Calculated properties

- Ga$_2$NP (No. 156), 50% unlike-species pairs, P3m1 ordering: PET-OMat-S (machine-learned potential) V/N 16.1 Å^3/atom
- InB$_3$N$_3$As (No. 25): r2SCAN+D3(BJ) V/N 12.9 Å^3/atom
- AgInTe2 (P4/mmm): r²SCAN V/N 27.3 Å^3/atom; vs expt.: AgInTe2 (I-42d): volume 33.02 Å³/atom (diffraction)
- HfSnO$_4$ (No. 30): PBEsol V/N 12.0 Å^3/atom
- LaYGa$_2$Se$_6$ (No. 155), at p = 15 GPa: PET-OMAD-S (machine-learned potential) (remark: doubtful: it relaxed to a cell whose proportions differ from the given one's by over 8%) V/N 19.4 Å^3/atom
- Sc$_2$O$_3$ (No. 12), at p = 4 GPa: r²SCAN V/N 11.8 Å^3/atom; vs expt.: Sc2O3 (Ia-3) at ambient pressure: volume 11.89 Å³/atom (296 K, diffraction)
- Cd$_2$Sn (No. 194), at p = 6 GPa: r²SCAN V/N 22.3 Å^3/atom
- Ti$_3$MoN$_2$ (No. 44), -1.5% [010] uniaxial strain: PET-OMAD-S (machine-learned potential) V/N 12.0 Å^3/atom